DFT results

| Formula | Space group | System | observed | Method | Remark | Result |
|---|---|---|---|---|---|---|
| In2AlAs3 | I-4m2 | -3% uniaxial strain along [110], other dimensions held | - | PBEsol | - | theoretical minimum direct band gap 0.340 eV |
| Ge3Cl8 | P2_1/c, monoclinic | [010] axis strained uniaxially by +0.8% | - | rev-vdW-DF2 | - | lattice parameter along the a axis 6.889 Å; unit-cell parameter b 6.331 Å; cell parameter along the c axis 13.20 Å; ρ 3.102 g/cc; mean nearest-neighbour distance 2.369 Å; shortest Ge–neighbor distance in the first coordination shell 2.280 Å |
| L12 Pt3Ga | - | [111] axis strained uniaxially by -1.5% | unstrained Pt3Ga (P4/mbm): volume 14.76 Å³/atom (diffraction) | PBEsol | - | mean atomic volume 14.6 Å³/atom |
| W3MoS8 | Imm2, orthorhombic | [100] axis strained uniaxially by -3% | - | PBE+D3(BJ) | - | distance from S to its farthest first-shell neighbor 2.415 Å; mean transverse normal strain 0.485 % |
| InGaAsSb | R3m | - | - | PBE | - | DOS near EF (about ±0.2 eV) 0.117 states/eV per atom |
| HfTiS4 | P-3m1, trigonal | (0001) biaxial strain, ε∥ = +2%, ε⊥ = 0 | - | HSE06 | - | theoretical bandgap 0.91 eV |
| FeRu | Pm-3m | - | - | PBEsol | not the ground state; without LO-TO splitting | highest Γ-point phonon frequency 198 cm⁻¹ |
| Ta2Nb4O15 | Cm, monoclinic | - | - | r²SCAN | - | lattice parameter along the a axis 12.65 Å; unit-cell parameter b 7.037 Å; cell parameter along the c axis 7.157 Å; ρ 5.979 g/cc; mean nearest-neighbour distance 1.922 Å; conventional unit cell angle β 121.9 degrees |